Within DFT-PBE, Fe₇Co₆Ni in P2/m (under biaxial strain of -0.5% in the (001) plane) is found to have a net moment of 2.20 μB per atom.
spinel MgCr₂O₄ was studied in AM05 (remark: not the ground state), where its net moment equals 0.86 μB per atom.
VSSe in P3m1 (under biaxial strain of -0.8% in the (0001) plane) was studied in DFT (LDA) (remark: doubtful), where its net moment equals 0.00 μB per atom.
La₂Co₁₂As₇ in P6̄ was studied in DFT-PBE, where its net moment equals 0.32 μB per atom.
Within PBE+U, LiZnCrF6 in P-31c is found to have a net moment of 0.33 μB per atom.
NbMo2ReS8 in P3m1 (+1.5% biaxial strain in the (0001) plane) was studied in rev-vdW-DF2, where its net moment equals 0.03 μB per atom.
NaCoW₂O₈ in P2/c was studied in DFT-r2SCAN, where its net moment equals 0.33 μB per atom.
cubic perovskite LaCoO₃ was studied in WC (remark: doubtful), where its net moment equals 0.31 μB per atom. When LaCoO3 (phase not stated) is measured, the saturation moment per atom is 0.14 μB (epitaxial film under tensile strain).
Within PBE+U, FeBiGaO₄ in Imma is found to have a net moment of 0.00 μB per atom.
Within DFT (LDA), Co₃Ge₂ in P6̄m2 (+1.5% [0001] uniaxial strain, lateral dimensions fixed) is found to have a net moment of 0.30 μB per atom.
Within DFT-PBE, NbVCSn in P3m1 (at a pressure of 12 GPa) is found to have a net moment of 0.12 μB per atom.
Within DFT (LDA), Fe₅B₂P in I4/mcm (under biaxial strain of +4.5% in the (001) plane) is found to have a net moment of 0.86 μB per atom. As measured, Fe5B2P (I4/mcm) has a net moment of 1.07 μB/atom (with about 12% of the phosphorus replaced by boron, at 2 K, by magnetometry, on a single crystal).
Co₂InFeO₅ in P6₃/mmc was studied in DFT-r2SCAN, where its net moment equals 0.00 μB per atom.
Within PBE+U, weberite Na₂CoFeF₇ in Imma is found to have a net moment of 0.18 μB per atom. Experimentally, it has a saturation moment per atom of 0.109 μB (weberite type).
Within DFT (LDA), τ-MnAl in P4/mmm is found to have a net moment of 1.15 μB per atom.
Within PW91, MnAgAl2 in P4/mmm is found to have a net moment of 0.50 μB per atom.